First-principles data

According to isotropic Eliashberg theory in r2SCAN, Al₃Cu in P4/mmm has a T_c obtained from the isotropic Eliashberg equations with the r²SCAN functional of 0.0 K.
At the DFT-r2SCAN level, AsCdP in P4₁22 shows a bulk modulus K of 48 GPa.
At the r2SCAN+U level, CaO₃V in P-1 shows a G-modulus of 58 GPa and a modulus of elasticity of 153 GPa.
According to AMSET (on r2SCAN's bands), InSe₃Si in R-3 (wavelength: 470, thickness: 400, diameter: 20, bias: 0.8, gap: HSE06, bands: semilocal, shift: 0.32) (remark: with an input set by hand) has an electron mobility (μ_e) in the PD of 241.6 cm2/V·s and a hole mobility in the photodiode of 23.5 cm2/V·s.
At the DFT-HSE06 level, NaLa2BiTeSe in P-3m1 shows a calculated VBM–CBM gap of 0.69 eV.
At the Boltzmann equation in the hybrid HSE06 level, Bi2MnO4 in P21/c (temperature: 300) shows a mean relative phonon linewidth at 300 K (BTE, HSE06) of 4.50 % and a relative coherence contribution to the lattice thermal conductivity at 300 K (BTE, HSE06) of 24.00 %.
At the DFT-HSE06 level, In₂S₂Se in P-3m1 shows a limited electron m*_DOS (HSE06) of 0.60 mₑ.
According to Meep, on r2SCAN+rVV10 with the gap of HSE06, tetragonal Na₃PS₄ has a 193 nm extinction ratio as a wire-grid polarizer of 36.1 dB and a wire-grid transmission for the passed polarisation at 193 nm of 23 %.
According to r2SCAN+rVV10, AlCaGeO₆Sr (210) in F-43m has a surface energy of 1.51 J m-2.
According to DFT-r2SCAN, As₂Cu₂Sr in I4/mmm has a ΔH_f of -0.60 eV/atom.
At the DFT-r2SCAN level, Al₅GaSc₂ in I4/mmm shows a net magnetization of 0.00 μB/atom.
At the Meep, on r2SCAN level, Hf4Ru7As6 in Im-3m shows a 365 nm extinction ratio as a wire-grid polarizer of 45.0 dB and a wire-grid transmission for the passed polarisation at 365 nm of 61 %.
According to TASK, PdPS in Pbcn has a calculated TASK band gap indirectness (E_dir − E_g) of 0.18 eV.
According to r2SCAN+rVV10, wurtzite BeSe has a ΔH_f of -0.94 eV/atom.
At the DFT-r2SCAN level, InLa₅S₄ in I4/m shows a r2SCAN square-wire resistivity ρ (w = 8 nm, T = 300 K) of 54.6 micro-ohm cm.
According to perturbation theory (r2SCAN), InSbSi₂Te₆ in R3 (temperature: 600, bands: hse06, carriers: electrons, doping: 19) has a high-frequency dielectric constant used as input to AMSET of 13.3.
At the DFT-r2SCAN level, AlAsBeTe in R3m shows an energy above the convex hull of competing phases of 17 meV atom⁻¹.
According to DFT-r2SCAN, BeO₅TaY (10-2) in C2/c has a surface energy of 0.85 J m-2.
In the lab, PbS2Sn (Pnma) shows an optical gap of 1.05 eV. At the DFT-r2SCAN level, PbS₂Sn in R-3m shows a calculated VBM–CBM gap of 0.10 eV.
When Fe2O3 (R-3c) is measured, the shear modulus is 91 GPa (hematite, 298 K, isotropic average) and the Young's modulus is 228 GPa (298 K). At the DFT-r2SCAN level, α-Fe₂O₃ in R-3c shows a G-modulus of 87 GPa and a modulus of elasticity of 230 GPa.
At the DFT-r2SCAN level, the (10-14) surface of La2NiP2 in P63/mmc (no spin) shows a vacuum work function of 3.10 eV.
At the r2SCAN, with independent particles level, tetragonal C₂La in I4/mmm shows a 193 nm k value of the film of 0.96 and a film refractive index at 193 nm of 2.28.
According to DFT-r2SCAN, AuTe₄TlZn₂ in I-42m has a G-modulus of 18 GPa and a modulus of elasticity of 48 GPa.
At the DFT-r2SCAN level, Ba₃O₉Y₄ in R3 shows an optical dielectric constant calculated with r2SCAN of 3.90.